PtNi2GeSi2 in Pmm2 (at 16 gigapascals) was studied in DFT-PBE, where its density of states within about 0.4 eV of the Fermi level equals 0.259 states/eV per atom.
YNbO4 in P21 (+0.75% uniaxial strain along [001]) was studied in DFT-r2SCAN, where its mean electron mass equals 1.66 electron masses.
Within DFT-PBE, HfZr2CN2 in P3m1 (at 4 gigapascals) is found to have a lattice constant a of 3.250 Å, a lattice constant c of 7.941 Å, a density of 9.165 g/cm³, a mean distance to the nearest neighbour of 2.281 Å, a shortest distance from N to its first shell of neighbours of 2.272 Å and a longest distance from N to its first shell of neighbours of 2.326 Å.
Within DFT-PBE, Ti3Mo3C2N4 in P-3m1 ([11-20], [1-100] shear strain component = +3.6%) is found to have a density of states within about 0.4 eV of the Fermi level of 0.460 states/eV per atom.
Within DFT-PBE, Sm2Y2ZrFe25 in Cmmm is found to have a volume of 14.2 Å³ per atom.
Within DFT-PBEsol, fluorite calcium fluoride ([001], [110] shear strain component = +6.75%) is found to have a calculated smallest direct gap of 7.470 eV. Experimentally, unstrained CaF2 (Fm-3m) has a smallest direct gap of 12.1 eV (far-UV reflectance).
CuAu-I Ga0.5Al0.5As was studied in r²SCAN+D4, where its hole mass (harmonic mean over directions) equals 0.202 m_e.
Within DFT (LDA), VSnZrSe6 in P3m1 (remark: doubtful: it includes the strain energy of another functional's geometry) is found to have an energy of formation of -0.72 eV per atom.
Within DFT-PBE, orthorhombic tridymite (silica) in C2221 ((001)-plane biaxial strain: -2%) is found to have a longest distance from O to its first shell of neighbours of 1.637 Å and a strain normal to the (001) plane of 0.023 %.
Within DFT (LDA), defect chalcopyrite HgGa2Se4 in I-4 is found to have a volume of 24.8 Å³ per atom.
Within r²SCAN+rVV10, CoPdNiSi6 in Imm2 (remark: doubtful: it includes the strain energy of another functional's geometry) is found to have an energy of formation of -0.34 eV per atom.
Within DFT (LDA), ordered Cd0.5Zn0.5Se in R3m ((0001)-plane biaxial strain: +2%) is found to have a calculated smallest direct gap of 0.504 eV. Experimentally, unstrained Cd0.5Zn0.5Se (alloy, F-43m) has a band gap of 2.1 eV (experimental value quoted from Adachi's 2009 compilation).
CsBrF in I4/mmm (+0.75% biaxial strain in the (001) plane) was studied in DFT-PBEsol (remark: doubtful), where its hole mass (harmonic mean over directions) equals 2.830 m_e.
NbO2 (niobium dioxide) in I41/a (uniaxial strain ∥ [001]: -1.6%) was studied in DFT-r2SCAN, where its energy relative to the unstrained cell equals 2.846 meV/atom and its uniaxial stress, positive in tension equals -4.777 GPa.
Within DFT-PBEsol, Mg2HgIn2Pb in Pm ((010)-plane biaxial strain: -3%) is found to have a density of states within about 0.4 eV of the Fermi level of 0.413 states/eV per atom and a mean in-plane stress, positive in tension of -1.685 GPa.
GaAlP2 in P-4m2 (-1.2% biaxial strain in the (110) plane) was studied in DFT-PBEsol (remark: without LO-TO splitting), where its top optical phonon equals 443 cm⁻¹.
FeTi2Te3Se in Cm was studied in PET-OMat-S (machine-learned potential), where its bulk modulus equals 40 GPa.
Within DFT-PBEsol, Zr3Si3N8 in R3 is found to have a mean electron mass of 1.08 electron masses.
Within optB88-vdW, ε-indium monoselenide is found to have an energy relative to the C2/m structure of -8.98 meV/atom.
ordered Si0.5Sn0.5 in P3m1 was studied in DFT-r2SCAN, where its volume equals 27.1 Å³ per atom.
Within GFN1-xTB (tight binding), ordered Ge0.75Si0.25 in C2/m is found to have a volume of 23.7 Å³ per atom.
Au5Ag6In3 in P3m1 ((0001)-plane biaxial strain: -0.75%) was studied in PET-OMat-S (machine-learned potential), where its volume equals 19.1 Å³ per atom.
YSc4N5 in R-3m ((0001) plane strained biaxially by -4.5%, remaining dimensions unchanged) was studied in DFT (LDA), where its calculated band gap equals 0.00 eV.
Within DFT-PBEsol, MnNi in R-3m (remark: not the ground state; doubtful) is found to have a volume of 10.3 Å³ per atom. Experimentally, MnNi (P4/mmm) has a volume of 11.89 Å³/atom (diffraction).